First-principles data

Within r2SCAN, Ca<sub>8</sub>N<sub>5</sub> (C2/m, No. 12) is found to have a shear modulus of 26 GPa and a Young modulus of 67 GPa.
barite-type BaCrO<sub>4</sub> was studied in r2SCAN, where its shear modulus equals 13 GPa and its Young modulus equals 37 GPa.
Rb<sub>2</sub>CrO<sub>3</sub> (Cmcm, No. 63) was studied in r2SCAN+U, where its shear modulus equals 16 GPa and its Young modulus equals 43 GPa.
Li<sub>2</sub>MgSnS<sub>4</sub> (I-4, No. 82) was studied in r2SCAN, where its shear modulus equals 17 GPa and its Young modulus equals 45 GPa.
Within r2SCAN, Te<sub>2</sub>SeO<sub>7</sub> (Pmn2<sub>1</sub>, No. 31) is found to have a shear modulus of 18 GPa and a Young modulus of 45 GPa.
Within r2SCAN+U, rhombohedral V<sub>2</sub>(SO<sub>4</sub>)<sub>3</sub> is found to have a shear modulus of 36 GPa and a Young modulus of 87 GPa.
Zr5AlSb3 (P63/mcm) was studied in r2SCAN, where its shear modulus equals 72 GPa and its Young modulus equals 179 GPa.
Ag<sub>2</sub>CdSiTe<sub>4</sub> (I-42m, No. 121) was studied in r2SCAN+rVV10, where its shear modulus equals 14 GPa and its Young modulus equals 38 GPa.
Cu<sub>2</sub>ZnSiTe<sub>2</sub>S<sub>2</sub> (C2, No. 5) was studied in r2SCAN+rVV10, where its shear modulus equals 32 GPa and its Young modulus equals 84 GPa.
Within r2SCAN+rVV10, MgInGaTe<sub>4</sub> (I-4, No. 82) is found to have a shear modulus of 16 GPa and a Young modulus of 42 GPa.
Within r2SCAN+rVV10, MnAl2O4 spinel (Fd-3m) is found to have a shear modulus of 82 GPa and a Young modulus of 217 GPa. In experiments on it, the shear modulus is 88.7 GPa (single crystal, Brillouin scattering).
Mg<sub>4</sub>In<sub>3</sub> (Immm, No. 71) was studied in r2SCAN, where its shear modulus equals 19 GPa and its Young modulus equals 50 GPa.